Simulation summary

PBE predicts that an ultrathin sheet of Bi₂Te₃ (bismuth telluride) (biaxially strained in plane by -1%) has a calculated direct band gap of 1.270 eV.

PBE gives intermetallic AgGaSn in I4mm (remark: doubtful) an electronic DOS in a window of about ±0.2 eV centered on the Fermi energy of 0.393 states/eV per atom and a mean Fermi velocity ⟨vF⟩ of 11.69 10⁵ m/s.

PBE predicts that an ultrathin sheet of WTaTe₄ (tungsten tantalum telluride) (biaxially strained in plane by +1.5%) (remark: doubtful) has an energy relative to the unstrained structure of 5.245 meV/atom.

LDA predicts that 1T-S₂Sn (uniaxial strain ε = +1% along [11̄00]) has a calculated direct band gap of 1.363 eV. In the lab, unstrained S2Sn (P-3m1) shows a smallest direct gap of 2.88 eV (optical measurement).

GLLB-SC predicts that HfSnS₄ (hafnium tin sulfide) in P3m1 (sheared by +2.25% between the [11̄00] and [112̄0] axes) (remark: doubtful) has a hole conductivity effective mass (directional harmonic mean) of 0.472 m_0.

AM05 predicts that MgTiO₃ (magnesium titanium oxide) in I4/mcm (remark: doubtful) has a hole conductivity effective mass (directional harmonic mean) of 0.630 m_0.

SevenNet-l3i5 (machine-learned potential) gives HgO₄S in Pmn2₁ a volume of 13.7 A^3/atom. When it is measured, the volume is 12.59 Å³/atom (diffraction).

PBE predicts that In₂GaP₃ (indium gallium phosphide) in Cc has a crystal density of 4.444 g cm⁻³, a mean nearest-neighbour (NN) spacing of 2.447 Å, a cell length a of 12.29 Å, a unit-cell parameter b of 7.096 Å, a unit-cell edge length c of 7.858 Å and a lattice parameter β (conventional cell) of 121.2 deg.

PBE gives LaRu2As2 in I4/mmm a lowest zone-center optical phonon frequency (negative if imaginary) of 88.08 cm^-1.

r2SCAN+rVV10 predicts that GeSe₂Zn in P4mm has a crystal density of 5.192 g cm⁻³, a mean nearest-neighbour (NN) spacing of 2.543 Å, a cell length a of 4.913 Å, a unit-cell edge length c of 3.922 Å and an average distance from the Zn site to its 4 nearest neighbors of 2.480 Å.

CHGNet 0.3.0 (machine-learned potential) predicts that CrMg₂O₈Se in Amm2 has a volume of 12.7 A^3/atom.

PBEsol predicts that a sheet of Mn4Se3Te has an electronic DOS in a window of about ±0.2 eV centered on the Fermi energy of 0.504 states/eV per atom, a spin polarization near EF of 37.60 % and a largest atomic spin magnetic moment of 1.553 Bohr magnetons.